Formula; Space group; Functional; Remark; Result; experiment
C14 MoBe2(11-20) surface; P63/mmc; r2SCAN; -; surface energy 3.26 J/m2; -
TbIrSi(101) surface; Pnma; PBEsol; -; surface energy 1.37 J/m2; -
CsLuO2; R-3m; r2SCAN+rVV10; -; volume 17.4 Å³/atom; -
CuIn5S8; F-43m; HSE06; -; calculated least direct gap 1.24 eV; CuIn5S8 (alloy, Fd-3m): smallest direct gap = 1.62 eV (300 K, photoresponse edge of a surface barrier)
CaGe38TcTe8Se32; P1; r2SCAN; -; energy of formation -0.16 eV/atom; -
LaTh2NbO8; I-42m; r2SCAN; -; volume 14.6 Å³/atom; -
Pt2AuAl; P4/mbm; r2SCAN; -; "shear modulus 82 GPa; Young's modulus 216 GPa"; -
double perovskite La2MgZrO6; -; r2SCAN; -; "electronic permittivity 4.39; lowest optical vibration at Γ 87 cm⁻¹; highest vibration at Γ, with the longitudinal shift 680 cm⁻¹"; -
Ni2Te3O8; C2/c; r2SCAN+U; -; "largest atomic moment 1.70 μB; magnetisation 0.00 T; lead of parallel spins over the best other order -8 meV per magnetic atom"; -
HfWC2(100) surface; I41/amd; r2SCAN; -; surface energy 1.45 J/m2; -
KCa2Y2ZrSb2Te2Br; P4/nmm; LDA; -; bulk modulus 49 GPa; -
LiNi3O6; C2/m; r2SCAN; the magnetic order is undecided; net moment 0.00 μB/atom; -
FePSe; P21/c; HSE06; -; calculated least direct gap 1.20 eV; -
Ca2CuAlAs2Se; P2/m; r2SCAN; -; "density 4.36 g/cm³; energy above competing phases 26 meV/atom; cohesive energy 4.07 eV/atom"; -
CdZnSi2As4; I-4; the study of doping limits (r2SCAN, against HSE06's band edges); -; "n-type doping limit below the conduction-band bottom 0.40 eV; p-type doping limit above the valence-band top -0.09 eV; higher doping limit 0.40 eV"; -
Li3Sr2SbO6; Fddd; HSE06; -; "calculated least direct gap 4.70 eV; calculated band gap with spin-orbit coupling 4.70 eV"; -